Calculated properties

| crystal | space group | system | experiment | method | remark | result |
|---|---|---|---|---|---|---|
| Ga5PBi3Sb | R3m | - | - | PET-OMAD-S (machine-learned potential) | - | volume 28.5 Å³ per atom |
| HfCoGe2 | P4/nmm | +3% biaxial strain in the (110) plane | - | r2SCAN | - | volume 16.3 Å³ per atom |
| In3PAs2 | I4/mmm | - | - | PBEsol | without LO-TO splitting | highest zone-center phonon frequency 229 cm⁻¹ |
| AgNO3 | R-3c | - | AgNO3 (Pbca): volume 12.97 Å³/atom (diffraction) | MACE-MPA-0 (machine-learned potential) | - | volume 14.4 Å³ per atom |
| Pd4Ag3 | I4/mmm | - | - | r2SCAN | - | lowest optical phonon at the zone centre (negative if imaginary) 51.08 cm⁻¹ |
| MnCu | P4/mmm | on the lattice of MnPd | - | SevenNet-l3i5 (machine-learned potential) | doubtful: it relaxed to a cell whose proportions differ from the given one's by over 8% | highest zone-centre vibration of the computed cell 172.1 cm⁻¹ |
| 1T-SnS2 | - | +0.8% uniaxial strain along [11-20] | - | r2SCAN+D3(BJ) | - | energy relative to the unstrained cell 0.532 meV/atom; uniaxial stress, positive in tension 0.959 GPa |
| Zr2RuZn2 | I4/mmm | - | - | AM05 | doubtful: it includes the strain energy of another functional's geometry | formation energy -0.28 eV per atom |
| ScSbO4 | P21/c | - | - | LDA | - | calculated smallest direct gap 2.527 eV |
| RhBiSe | P213 | at 10 GPa | - | r2SCAN | - | lowest optical phonon at the zone centre (negative if imaginary) 83.54 cm⁻¹ |
| HfZrNiSi3 | Amm2 | on the lattice of HfTiNiSi3 | - | HSE06 | - | calculated band gap 0.00 eV |
| Sr2ScAuO6 | Fm-3m | - | - | vdW-DF3-opt1 | doubtful | hole mass (harmonic mean over directions) 2.273 m_e |
| Y2S2BrI | Pmm2 | - | - | HSE06+D3(BJ) | - | mean electron effective mass 0.64 electron masses |
| PdSi2 | Fm-3m | on the lattice of NiSi2 | - | r2SCAN | without LO-TO splitting | highest zone-center phonon frequency 396 cm⁻¹ |
| Sc4PAsBi2 | P2/m | +5.4% shear strain between [010] and [001] | - | r2SCAN-L | - | density of states within about 0.2 eV of the Fermi level 0.244 states/eV per atom |
| Y2HfZrSb2 | Immm | - | - | r2SCAN | - | density 7.582 g/cm³; mean distance to the nearest neighbour 3.060 Å; mean distance from Zr to its 8 nearest neighbours 3.041 Å; mean distance from Hf to its 8 nearest neighbours 3.035 Å |
| HfO2 | P42/nmc | at 2.5 GPa | HfO2 (monoclinic, P21/c) at ambient pressure: band gap 5.8 eV | N12-SX | - | calculated band gap 6.63 eV |
| Pb3S2Se | Immm | - | - | N12-SX | - | calculated band gap 1.00 eV |
| Cs2Ga2BiAsO | Cm | - | - | revPBE0 | - | energy of mixing from Cs2Ga2As2O and Cs2Ga2Bi2O in the C2/m structure 25.49 meV/atom |
| LaRh2Si2N | I4/mmm | +3% biaxial strain in the (100) plane | - | PET-OMAD-S (machine-learned potential) | without LO-TO splitting | highest zone-center phonon frequency 877 cm⁻¹ |
| As2SSe2 | R-3m | +3% biaxial strain in the (0001) plane, other dimensions held | - | r2SCAN+D3(BJ) | - | mean distance to the nearest neighbour 2.654 Å; shortest distance from Se to its first shell of neighbours 2.634 Å; longest distance from Se to its first shell of neighbours 2.634 Å |
| Ta4Mo | R-3m | +2.25% uniaxial strain along [11-20] | - | HISS | - | density of states within about 0.2 eV of the Fermi level 0.796 states/eV per atom; energy relative to the unstrained cell 6.017 meV/atom; uniaxial stress, positive in tension 5.160 GPa |
| ZrMoC | P31m | - | - | MS1 | doubtful: it includes the strain energy of another functional's geometry | formation energy -0.37 eV per atom |
| Au3CuAg2 | C2/m | +1.5% uniaxial strain along [010] | - | EAM (force field) | - | lowest optical phonon at the zone centre (negative if imaginary) 70.74 cm⁻¹ |